Q: What does PBE+D3(BJ) give for AlN [F-43m]?
A: The theoretical widest gap near the Fermi level is 3.345 eV and the theoretical gap between filled and empty levels is 3.345 eV.
Experimentally, it has a band gap of 5.34 eV (zincblende).

Task: estimate the DFT (r2SCAN) result for a Ge_{P} center (next to 1 Al and 3 In) in ordered In0.75Al0.25P0.5As0.5 [R3m] (12.5% Ge) (remark: doubtful: the moment doesn't fit the electron count, so bands are partly filled on this k-mesh).
Answer: theoretical widest gap near the Fermi level 0.471 eV and theoretical gap between filled and empty levels 0.000 eV

Task: estimate the revTPSS result for Sb substituting for Mg (site 3 of 3) in MgZnO2 [Pm] (1 in 6).
Answer: theoretical widest gap near the Fermi level 1.395 eV and theoretical gap between filled and empty levels 0.000 eV
In experiments on Mg0.5Zn0.5O (alloy), the band gap is 4.5 eV (film).

Q: What does DFT-PBEsol give for ordered PbS0.5Te0.5 [R-3m]?
A: The theoretical widest gap near the Fermi level is 0.406 eV and the theoretical gap between filled and empty levels is 0.406 eV.

Q: What does DFT-PBEsol give for a C_{N} center (site 4 of 8) in GeSi2N4 [Pm] (6.25% C)?
A: The theoretical widest gap near the Fermi level is 2.433 eV and the theoretical gap between filled and empty levels is 0.299 eV.

Q: What does mBJ give for tetragonal SrTiO3 [I4/mcm]?
A: The theoretical widest gap near the Fermi level is 3.090 eV and the theoretical gap between filled and empty levels is 3.090 eV.
In experiments on SrTiO3 (I4/mcm), the band gap is 3.22 eV (perovskite, single crystal, 8 K, photoluminescence).

Q: What does hybrid DFT (HSE06) give for Cs2Na2PBr [P4mm]?
A: The theoretical widest gap near the Fermi level is 1.007 eV and the theoretical gap between filled and empty levels is 1.007 eV.

Q: What does r²SCAN+rVV10 give for Ge2Sc2Te5 [P-3m1]?
A: The theoretical widest gap near the Fermi level is 0.777 eV and the theoretical gap between filled and empty levels is 0.777 eV.

Task: estimate the PBE+D3(BJ) result for a neutral V_{O} center (next to 1 Ge and 2 Sn) in ordered Sn0.5Ge0.5O2 [Cmmm] (24-atom cell) (remark: doubtful).
Answer: theoretical widest gap near the Fermi level 1.474 eV

Task: estimate the DFT-PBE result for tetragonal PtS (under -0.75% of biaxial strain in the (001) plane).
Answer: theoretical widest gap near the Fermi level 0.477 eV and theoretical gap between filled and empty levels 0.477 eV
In experiments on unstrained PtS (P42/mmc), the band gap is 0.64 eV (thermal gap).

Task: estimate the HSE06@PBE result for ordered SnS1.5Se0.5 [Imm2].
Answer: theoretical widest gap near the Fermi level 1.413 eV and theoretical gap between filled and empty levels 1.413 eV

Q: What does HSE06@PBE give for an Al_{Ga} center in α-Ga2O3 [R-3c] (1 in 16)?
A: The theoretical widest gap near the Fermi level is 4.161 eV and the theoretical gap between filled and empty levels is 4.161 eV.
When undoped Ga2O3 (α, corundum, R-3c) is measured, the band gap is 5.1 eV.

Task: estimate the hybrid DFT (HSE06) result for a neutral O vacancy in MgH4O2Cl2 [C2/m] (36-atom cell).
Answer: theoretical widest gap near the Fermi level 6.907 eV and theoretical gap between filled and empty levels 6.907 eV

Task: estimate the DFT-PBEsol result for an In_{Hf} center in ordered BaHf0.5Zr0.5O3 [P4/mmm] (1 in 4).
Answer: theoretical widest gap near the Fermi level 3.259 eV and theoretical gap between filled and empty levels 0.000 eV

Q: What does optB88-vdW give for a S_{Ge} center (next to 2 Ge and 2 Si) in ordered Si0.5Ge0.5 [I-4m2] (under -0.8% of biaxial strain in the (001) plane, 1 in 15)?
A: The theoretical widest gap near the Fermi level is 0.386 eV and the theoretical gap between filled and empty levels is 0.000 eV.
In experiments on Si0.5Ge0.5 (alloy, amorphous), the optical gap is 1.45 eV (film, hydrogenated a-Si,Ge:H, about 50 at.% Ge, glow discharge, Tauc plot).

Task: estimate the DFT-PBEsol result for Mn2ZrSnO6 [R3].
Answer: theoretical widest gap near the Fermi level 1.085 eV and theoretical gap between filled and empty levels 1.085 eV

Q: What does PBE0 give for Ag substituting for Ni in half-Heusler ScNiSb [F-43m] (12.5% Ag)?
A: The theoretical widest gap near the Fermi level is 0.226 eV and the theoretical gap between filled and empty levels is 0.000 eV.
Experiment gives undoped ScNiSb (F-43m) a band gap of 0.38 eV (Arrhenius fit of resistivity).

Q: What does DFT (r2SCAN) give for w-BN?
A: The theoretical widest gap near the Fermi level is 5.737 eV and the theoretical gap between filled and empty levels is 5.737 eV.
As measured, BN (hexagonal, P63/mmc) has a band gap of 5.97 eV (single crystal).

Task: estimate the mBJ result for a neutral Zn-on-Al antisite in ZnGaAlO4 [Imma] (28-atom cell).
Answer: theoretical widest gap near the Fermi level 4.099 eV and theoretical gap between filled and empty levels 0.000 eV

Q: What does HSE06@PBE give for CsI3 [Pnma] (remark: doubtful)?
A: The theoretical widest gap near the Fermi level is 2.714 eV.
Measurements on it find a band gap of 1.79 eV (single crystal).

Q: What does hybrid DFT (HSE06) give for TiSiC2 [R3m]?
A: The theoretical widest gap near the Fermi level is 2.058 eV and the theoretical gap between filled and empty levels is 2.058 eV.

Q: What does PBE+D3(BJ) give for an As_{Se} center (site 1 of 3) in ordered In0.5Ga0.5Se0.75Te0.25 [P3m1] (1 in 12)?
A: The theoretical widest gap near the Fermi level is 0.215 eV and the theoretical gap between filled and empty levels is 0.000 eV.

Task: estimate the HSE06@PBE result for Ga substituting for Al (6-fold site) in Al2SiO5 [Pnnm] (1 in 8).
Answer: theoretical widest gap near the Fermi level 6.583 eV and theoretical gap between filled and empty levels 6.583 eV
When undoped Al2SiO5 (andalusite, Pnnm) is measured, the band gap is 9.2 eV (300 K, normal-incidence specular reflectance).

Task: estimate the PBE0@PBE result for a sheet of Ga6Se3Te2S.
Answer: theoretical widest gap near the Fermi level 3.482 eV and theoretical gap between filled and empty levels 3.482 eV